DFT results

DFT-PBEsol run on BaNd2CoO5 [Immm, No. 71] finished: mean atomic volume = 14.0 A^3/atom [measured: volume = 14.87 Å³/atom (diffraction)]
DFT-PBEsol run on Ag3Cd2HgP3S12 [C2, No. 5] finished: mean atomic volume = 23.5 A^3/atom
DFT-PBEsol run on PdRhSe3 [R-3, No. 148] finished: mean atomic volume = 19.2 A^3/atom
DFT-PBEsol run on Na10AsPO8Te2 [P-4m2] finished: mean atomic volume = 19.5 A^3/atom
MACE-MPA-0 (machine-learned potential) run on Fe2Pt2Pd5 [C2/m] finished: mean atomic volume = 14.9 A^3/atom
MACE-MPA-0 (machine-learned potential) run on Sr2CuO2ClBr [I4mm, No. 107] finished: mean atomic volume = 19.9 A^3/atom
hybrid DFT (HSE06) run on TiGe2 [P6222, No. 180] finished: mean atomic volume = 15.6 A^3/atom [measured: TiGe2 (Fddd): volume = 15.97 Å³/atom (diffraction)]
DFT-PBEsol run on YSc2Ir3 [P4/mmm, No. 123] finished: mean atomic volume = 17.2 A^3/atom
DFT-PBEsol run on CoSbP [P21/c, No. 14] finished: mean atomic volume = 15.9 A^3/atom